Computed values

| compound | symmetry | system | theory | remark | result | observed |
|---|---|---|---|---|---|---|
| Pt4Cu | R-3m | - | MEAM (force field) | - | bulk modulus B0 243 GPa | - |
| hexagonal MgB2 | - | (10-11) surface plane, film 8.5 angstroms in thickness | DFT-LDA | - | theoretical band gap 0.00 eV | bulk MgB2 (P6/mmm): band gap = 0 eV (a metal, no gap) |
| tetragonal ordered Ga0.2Al0.8As0.4Sb0.6 | I-4m2 | - | r²SCAN | - | directionally averaged hole effective mass (harmonic mean) 0.202 m_e | - |
| tetragonal Co4 Ga3 Ta1 | I4/mmm | - | PBEsol+SOC | - | magnetization M 0.28 μ_B/atom | - |
| trigonal Al1 In3 N3 P1 | P3m1 | (11-20) surface plane, film 8.9 angstroms in thickness | r²SCAN | - | surface formation energy 0.57 J m-2 | - |
| D03 Fe3Ga | Fm-3m | Sn substituting for Fe (next to 4 Fe and 4 Ga), 1 in 24 | GGA-PBEsol | - | spin polarization ratio near the Fermi energy -26.88 %; M_tot per cell 46.28 Bohr magnetons; largest local magnetic moment (spin contribution) 2.438 Bohr magnetons | - |
| rhombohedral ordered Sr3.5Ca0.5NiS6 | R32 | - | HSE | - | theoretical band gap 1.14 eV | - |
| monoclinic Rb2KYF6 | - | neutral Y vacancy, 40-atom supercell, elemental reference states | HSE | doubtful: it includes the strain energy of another functional's geometry | defect formation enthalpy ΔHf 19.98 eV | - |